Computed values

Calculations on the (001) surface of ZrTa2C3 [I4/mmm] (20.3 Å film) with DFT (PBEsol) yield a D(E) averaged from about 0.2 eV below to about 0.2 eV above E_F of 0.343 states/eV per atom. Calculations on the IrZr2 (101) surface [I4/mcm, tetragonal] (film 6.4 angstroms in thickness) with DFT (PBEsol) yield a D(E) averaged from about 0.2 eV below to about 0.2 eV above E_F of 1.225 states/eV per atom. Calculations on a neutral interstitial hydrogen atom in Co4PSi3Y2 [P4mm, tetragonal] (40-site supercell, all Δμ = 0 relative to the elemental phases) with DFT (PBEsol) yield a ΔE_f of 0.19 eV. Calculations on CdMgTe5Zn3 [R3m, rhombohedral] with DFT (PBEsol) yield a V/N of 30.2 Å³ per atom. Calculations on a neutral copper vacancy defect (site 1 of 3) in Au3Cu5 [Cmmm, orthorhombic] (32-atom host supercell) with hybrid DFT (HSE06) yield a D(E) averaged from about 0.4 eV below to about 0.4 eV above E_F of 0.218 states/eV per atom. With hybrid DFT (HSE06), we obtain for the O4PbZr (110) surface [I41md, tetragonal] (film 4.9 angstroms in thickness) a calculated energy band gap of 2.76 eV. With PET-OMAD-S (machine-learned potential), we obtain for ThSi2-type yttrium disilicide a V/N of 18.7 Å³ per atom. Experimentally, YSi2 (P6/mmm) has a volume of 17.53 Å³/atom (diffraction). Calculations on Co2Rh2Ru [P3m1, trigonal] with PBEsol+SOC yield a D(E) averaged from about 0.4 eV below to about 0.4 eV above E_F of 1.281 states/eV per atom, a largest single-site spin moment (m_max) of 1.723 μ_B and a largest orbital moment magnitude on any atom of 0.098 μ_B. With PET-OMat-S (machine-learned potential), we obtain for the Ir3LaMg3Y2 (010) surface [Amm2, orthorhombic] (film 18.8 angstroms in thickness) a surface energy per unit area of 1.11 J m-2. Calculations on Au4Co4Hf7Ti [Cm, monoclinic] with DFT (r2SCAN) yield an average distance d_avg from Hf to the 6 nearest atoms of 2.732 angstrom and an average distance d_avg from Ti to the 6 nearest atoms of 2.707 angstrom. Calculations on a neutral strontium vacancy defect in HfO6SnSr2 [P21/c, monoclinic] (40-atom host supercell) with HISS yield a calculated widest gap in the density of states around E_F of 5.676 eV, a calculated energy gap between occupied and unoccupied states of 0.557 eV, a net spin magnetization integrated over the cell of 2 μ_B and a largest single-site spin moment (m_max) of 0.667 μ_B. Calculations on Ir2Sb2TaY [Pmn21, orthorhombic] with r2SCAN+rVV10 yield a m_e* of 0.72 m₀. Calculations on Al5Nb [C2/c, monoclinic] with DFT (r2SCAN) yield a cell parameter a of 8.665 angstrom, a cell parameter along the b axis of 5.000 angstrom and a c of 9.315 angstrom. With SevenNet-l3i5 (machine-learned potential), we obtain for neutral platinum on the scandium site (11-fold site) in PtSc6Te2 [P31m, trigonal] (27-site supercell, all Δμ = 0 relative to the elemental phases) a ΔE_f of -0.77 eV. With DFT (PBEsol), we obtain for the MoNi2Ru3 (010) surface [Amm2, orthorhombic] (film 8.0 angstroms in thickness) a D(E) averaged from about 0.2 eV below to about 0.2 eV above E_F of 1.282 states/eV per atom. With rMS-RPBEl, we obtain for the Ag3Au (001) surface [Cmcm, orthorhombic] (film 9.4 angstroms in thickness) an E_vac − E_F of 4.32 eV. With HISS, we obtain for the (11-20) surface of YScAl2N4 [R3m] (7.8 Å film) a calculated minimum vertical band gap of 2.583 eV. Calculations on GeO4Pb [Pnc2, orthorhombic] with MACE-MPA-0 (machine-learned potential) yield a transverse elastic wave velocity in the polycrystal of 1.734 km/s and a θ_D from elastic constants of 254.8 K. With PET-OMat-S (machine-learned potential), we obtain for SbTa [P213, cubic] a ΔE_f of 0.02 eV atom⁻¹. Calculations on Co2FeGa4 [I4/mmm, tetragonal] with PBEsol+DMFT yield a highest long-lived on-site d-electron moment in the paramagnetic (PM) phase of 0.389 μ_B, a largest instantaneous d-shell magnetic moment of 1.770 μ_B and a quasiparticle mass enhancement 1/Z of 1.554. With hybrid DFT (HSE06), we obtain for a neutral Al-on-Y antisite (site 2 of 2) in Y2Sc3AlN6 [Pm] (24-atom cell, from the pure elements) (remark: doubtful: it includes the strain energy of another functional's geometry) a ΔE_f of 1.73 eV. With DFT (PBEsol), we obtain for the (0001) surface of Fe5Co2 [R-3m] (11.3 Å film) a net spin moment of 2.35 μ_B/atom. With r2SCAN+SOC, we obtain for substitutional gallium on the indium site in Al4InP3Sb2 [R3m, rhombohedral] (1 in every 4 substituted) a calculated widest gap in the density of states around E_F of 0.625 eV and a calculated energy gap between occupied and unoccupied states of 0.625 eV. Calculations on substitutional iron on the ruthenium site (site 5 of 7) in Co5Ru7 [P3m1, trigonal] (4.76% Fe-doped) with hybrid DFT (HSE06) (remark: not the ground state) yield a D(E) averaged from about 0.4 eV below to about 0.4 eV above E_F of 0.505 states/eV per atom, a spin polarization ratio near the Fermi energy of 1.05 %, a net spin magnetization integrated over the cell of 36.09 μ_B and a largest single-site spin moment (m_max) of 3.354 μ_B.